- Pt8PdCu2 [P-1], neutral B interstitial, 33-atom cell: r²SCAN density of states within about 0.4 eV of the Fermi level 0.997 states/eV per atom
- monoclinic Al$_2$Mg$_3$SiO$_8$ [Cm, no. 8]: HSE06+BSE refractive index at 589 nm with excitons 1.801
- tetragonal intermetallic SrMg$_4$ [I4/m, no. 87]: vdW-DF3-opt2 (remark: doubtful: it includes the strain energy of another functional's geometry) formation energy -0.02 eV/atom
- tetragonal magnesium copper tin selenide (MgCu$_2$SnSe$_4$) [P$\bar{4}$2m, no. 111], iodine at the selenium position ($\mathrm{I_{Se}}$), I doping level: 12.5%: r²SCAN lattice constant a 5.874 Å, lattice constant c 5.807 Å, mean distance from the doped site to its 4 nearest neighbours 2.911 Å, change in volume per atom 4.341 %
- orthorhombic manganese gallium boride (MnGaB) [Cmmm, no. 65], (110) face, slab thickness = 5.5 Å: GGA-PBEsol density of states within about 0.2 eV of the Fermi level 0.364 states/eV per atom, spin polarisation near the Fermi level 21.32 %, largest spin moment on one atom 2.145 μB
- CdZn5S5Te [P3m1], neutral S vacancy (site 5 of 5), 36-atom cell: HSE calculated widest gap near the Fermi level 1.126 eV, calculated gap between filled and empty levels 1.126 eV
- dehydroxylated pyrophyllite (Al$_2$Si$_4$O$_{11}$) [P$\bar{1}$, no. 2], two-dimensional (2D) nanosheet, 2-layer stack: TASK ionization potential 7.27 eV
- Mn3Ni [P63/mmc]: GGA-PBEsol density of states within about 0.2 eV of the Fermi level 0.661 states/eV per atom
- (11$\bar{2}$0)-oriented hexagonal intermetallic ZrAuIn surface [P6$_3$mc, no. 186], slab thickness = 11.4 Å: r²SCAN density of states within about 0.2 eV of the Fermi level 0.775 states/eV per atom
- rhombohedral intermetallic SrMg$_2$Ag$_2$Sn$_2$ [R$\bar{3}$m, no. 166]: MVS density of states within about 0.4 eV of the Fermi level 0.222 states/eV per atom
- tetragonal lanthanum rhodium germanide (LaRh$_4$Ge$_2$) [P4$_2$/mnm, no. 136]: HSE density of states within about 0.4 eV of the Fermi level 0.482 states/eV per atom
- trigonal tantalum tungsten molybdenum nitride (TaW$_3$MoN$_5$) [P3m1, no. 156]: GGA-PBEsol density of states within about 0.4 eV of the Fermi level 0.447 states/eV per atom
- GaAl2PSb2 [Cm], Te substituting for P, 1 in 6: r2SCAN+SOC (remark: doubtful: it includes the strain energy of another functional's geometry) substitution energy 1.27 eV
- MoNi5 [P-62m], (10-10) surface, 7.5 Å film: r2SCAN+rVV10 surface energy 3.01 J/m2
- NbCrCo [Amm2]: HISS density of states within about 0.4 eV of the Fermi level 0.674 states/eV per atom
- BaSrY2F10 [C2/m]: DFT-LDA (remark: doubtful: it includes the strain energy of another functional's geometry) energy of mixing from SrYF5 and BaYF5 in the Immm structure -10.61 meV/atom
- Heusler SnPd$_2$Hf [Fm$\bar{3}$m, no. 225]: r2SCAN+SOC density of states within about 0.2 eV of the Fermi level 0.378 states/eV per atom, mean Fermi velocity 5.540 10⁵ m/s
- monoclinic GaIn$_7$P$_7$Sb [Cm, no. 8], neutral vacancy on the indium sublattice ($\mathrm{V_{In}}$) (site 5 of 7), periodic cell with 32 atoms: CAM-B3LYP (remark: doubtful: the moment doesn't fit the electron count, so bands are partly filled on this k-mesh) calculated widest gap near the Fermi level 0.599 eV, calculated gap between filled and empty levels 0.000 eV, net spin moment of the cell 2 μB, largest spin moment on one atom 0.414 μB
- intermetallic Au$_5$Cu, (010) surface slab, thickness ≈ 8 Å, indexed as {11-20} in the underlying hexagonal cell: r²SCAN density of states within about 0.2 eV of the Fermi level 0.310 states/eV per atom
- tetragonal gallium telluride (Ga$_2$Te$_5$) [I4/m, no. 87], cobalt at the tellurium position ($\mathrm{Co_{Te}}$) (4-fold site), site fraction 1/20: r2SCAN+rVV10 calculated widest gap near the Fermi level 0.755 eV, calculated gap between filled and empty levels 0.755 eV [lab value: Ga2Te5 (I4/m): smallest direct gap 1.36 eV (film, optical absorption corrected for scattering)]
- hexagonal YSeF [P6$_3$/mmc, no. 194], arsenic at the selenium position ($\mathrm{As_{Se}}$), site fraction 1/8: HSE (remark: doubtful) net spin moment of the cell 1 μB, largest spin moment on one atom 0.326 μB
- (010)-oriented monoclinic Y$_6$GeTe$_3$Se$_2$ surface [C2/m, no. 12], slab thickness = 12.4 Å: HSE (remark: doubtful: it includes the strain energy of another functional's geometry) surface energy 0.80 J/m2
- rhombohedral intermetallic LaRh$_2$CoGa$_4$ [R$\bar{3}$m, no. 166], neutral vacancy on the rhodium sublattice ($\mathrm{V_{Rh}}$), periodic cell with 32 atoms: r2SCAN+SOC density of states within about 0.4 eV of the Fermi level 0.468 states/eV per atom
- triclinic intermetallic Ru$_3$Ir$_2$Cu$_2$Al$_3$ [P$\bar{1}$, no. 2], neutral vacancy on the aluminum sublattice ($\mathrm{V_{Al}}$) (8-fold site), periodic cell with 30 atoms: GGA-PBEsol density of states within about 0.4 eV of the Fermi level 0.989 states/eV per atom
- hexagonal intermetallic MgPtSn [P$\bar{6}$2m, no. 189]: PET-OMat-S (machine-learned potential) shear modulus (Hill average) 27.85 GPa, Young's modulus (Hill average) 75.65 GPa, elastic constant C11 159.5 GPa, elastic constant C12 93.29 GPa, elastic constant C13 81.58 GPa, elastic constant C33 77.07 GPa
- orthorhombic yttrium scandium nitride (YSc$_2$N$_3$) [Pmmn, no. 59], (100) face, slab thickness = 9.7 Å: HISS ionization potential 3.73 eV
- tetragonal intermetallic Ti$_2$MnIn [P4/mmm, no. 123]: WC calculated band gap 0.00 eV
- monoclinic hafnium vanadium nitride (Hf$_2$VN$_2$) [C2/m, no. 12]: optB88-vdW (remark: doubtful: it includes the strain energy of another functional's geometry) formation energy -1.68 eV/atom
- monoclinic hafnium tantalum tin selenide (Hf$_2$TaSn$_2$Se$_{10}$) [C2/m, no. 12], two-dimensional (2D) nanosheet, number of layers: 1: r2SCAN+D3(BJ) work function 5.48 eV
- tetragonal beryllium copper bromide (BeCu$_2$Br$_4$) [I$\bar{4}$2m, no. 121], sulfur at the bromine position ($\mathrm{S_{Br}}$), site fraction 1/20: r²SCAN net spin moment of the cell 0.999 μB, largest spin moment on one atom 0.211 μB
- FeCo5Al4, (110) film, about 8 Å thick, with Ga for the outermost Al: GGA-PBEsol magnetic moment 0.51 μB/atom
- monoclinic CuSrBaSi$_2$O$_7$ [P2$_1$, no. 4]: DFT-LDA largest spin moment on one atom 0.571 μB